Simulation summary

According to PBEsol, Cd₅HgTe₆ (space group P3m1) has a Hill shear modulus of 13.67 GPa, a Hill-averaged Young's modulus of 36.93 GPa, a C11 of 60.71 GPa, a C12 of 34.41 GPa and a C13 of 27.50 GPa.
At the rVV10 level, tellurium (space group Pm3̄m) (started as C2/m) shows a DOS near E_F (about ±0.2 eV) of 0.601 states/eV per atom and an average band velocity magnitude at E_F of 15.31 10⁵ m/s.
According to GLLB-SC, T2-MgAl2C2 (space group P-3m1) (-2.4% biaxial strain in the (11-20) plane, other dimensions held) has a CBM effective mass of 0.38 m0.
At the r2SCAN level, CoNi3SiGe3 (space group Pm) shows a volume per atom of 12.8 Å³ per atom.
According to EAM (force field), Fe₂Co₃Ni₃ (space group P4mm) has a volume per atom of 11.2 Å³ per atom.
According to PET-MAD-S 1.6+D3(BJ) (machine-learned potential), Pb₂HfTiO₆ (space group Fm3̄m) (-2.25% biaxial strain in the (001) plane) has a ΔE vs. the undeformed cell of 15.99 meV/atom and an average in-plane stress (σ_xx + σ_yy)/2 (tensile > 0) of -9.207 GPa.
At the PBEsol level, RuIr₃Sn₄ (space group R3) shows a volume per atom of 17.1 Å³ per atom.
According to PBEsol, HfZr₃O₈ (space group Immm) (remark: doubtful: it includes the strain energy of another functional's geometry) has an enthalpy of formation of -3.50 eV per atom.
At the PET-OMat-S (machine-learned potential) level, In₃GaSb₄ (space group R3m) shows a C44 of 15.91 GPa, a Poisson's ratio (Voigt–Reuss–Hill average) of 0.298, an empirical-model Hv of 2.709 GPa, a polycrystalline longitudinal elastic wave velocity v_l of 3.412 km/s, a transverse wave speed c_T in a polycrystalline solid of 1.831 km/s and a θ_D from the mean sound velocity of 186.2 K.
According to HSE06@PBE, a free-standing 2D crystal of PtSSe (+4.8% biaxial strain in its plane) (remark: doubtful) has an electron affinity (EA) of 4.64 eV.
At the PET-OMAD-S (machine-learned potential) level, CsRb3Au4 (space group P4/mmm) (P4/mmm order with 33% unlike pairs) shows a volume per atom of 33.6 Å³ per atom.
According to PBEsol, lithium cobalt oxide (space group P4/mmm) has a total magnetic moment per atom of 0.54 μ_B/atom.
According to PET-OMat-S (machine-learned potential), L12 TiPt₃ (space group Pm3̄m) has a B_0 of 228 GPa.
At the HSE06 level, Al2PSb (space group P-4m2) shows a calculated VBM–CBM gap of 1.27 eV.
At the PBE level, Co₂NiGe₆ (space group P3̄m1) (remark: doubtful: it includes the strain energy of another functional's geometry) shows an enthalpy of formation of -0.11 eV per atom.
At the MS2 level, Sr2GaNbO6 (space group P4/mmm) (+3.6% shear strain between [100] and [001]) shows a calculated minimum direct band gap of 1.661 eV. When unstrained Sr2GaNbO6 (I4/m) is measured, the band gap is 3.8 eV (powder, diffuse reflectance).
At the BLYP level, Heusler AuAgZn₂ (+0.8% biaxial strain in the (001) plane) shows a DOS near E_F (about ±0.2 eV) of 0.266 states/eV per atom, an average band velocity magnitude at E_F of 13.56 10⁵ m/s and an average in-plane stress (σ_xx + σ_yy)/2 (tensile > 0) of -0.898 GPa.
At the PBE level, Rb₂CuBiCl₆ (space group P4/mmm) shows a volume per atom of 30.5 Å³ per atom.
At the r2SCAN level, BaIn2P2 (space group P63/mmc) shows a lowest optical-branch frequency at the BZ center (negative for an imaginary mode) of 33.83 cm-1.
At the HSE06@PBE level, body-centered tetragonal zinc oxide shows a calculated VBM–CBM gap of 2.49 eV. In experiments on ZnO (hexagonal (C6v)), the band gap is 3.44 eV (single crystal, direct).
According to r2SCAN, YAl2 (space group Fd-3m) (on the lattice of LuAl2) has a DOS near E_F (about ±0.2 eV) of 0.589 states/eV per atom.
According to PBE, Y₂CaSe₄ (space group Fd3̄m) (remark: without LO-TO splitting) has a highest phonon wavenumber at q = 0 (without LO–TO splitting) of 212 cm-1.
At the EAM (force field) level, CoFe (space group C2/m) (+3% uniaxial strain along [010]) shows a volume per atom of 11.5 Å³ per atom. Experimentally, unstrained CoFe (Pm-3m) has a volume of 11.66 Å³/atom (diffraction).
According to GLLB-SC, tin disulfide (space group P6₂22) has a calculated minimum direct band gap of 1.931 eV. Measurements on SnS2 (CdI2 type, P-3m1) find a smallest direct gap of 2.88 eV (single crystal, forbidden direct transitions, optical absorption).